At the rev-vdW-DF2 level, monoclinic scandium protactinium sulfide (ScPaS₄) [C2/m] shows an E_f of -1.7 eV/atom. At the r²SCAN+rVV10 level, monoclinic magnesium zinc beryllium telluride (MgZn₂Be₃Te₆) [C2] shows a magnetic moment of 0.0 μB/atom. According to the study of doping limits (r²SCAN+rVV10, against HSE06's band edges), monoclinic mercury zinc telluride (Hg₂ZnTe₃) [Cc] has a CBM energy minus n-type Fermi-level pinning energy of -0.21 eV and an E_pin(p-type) − E_VBM of -0.48 eV. At the DFT (r2SCAN) level, Ta2Si3As [P4/nmm] shows a B_0 of 174 GPa. According to DFT (r2SCAN), orthorhombic intermetallic YbNiInGa [Pnma] has an E_f of -0.5 eV/atom. According to r²SCAN+rVV10, tetragonal Li₄Al₂SbTe₂I₃ [P4̄m2] has a G of 11 GPa and a Young's modulus E of 28 GPa. At the r²SCAN+U level, monoclinic zinc iron oxide (ZnFe₂O₄) [P2₁/m] shows a cell volume per atom of 13 Å³ per atom. Experimentally, ZnFe2O4 (Fd-3m) has a volume of 10.74 Å³/atom (diffraction). At the DFT (r2SCAN) level, orthorhombic ordered Mg₀.₇₅Cd₀.₂₅O [Cmmm] shows a cell volume per atom of 10 Å³ per atom.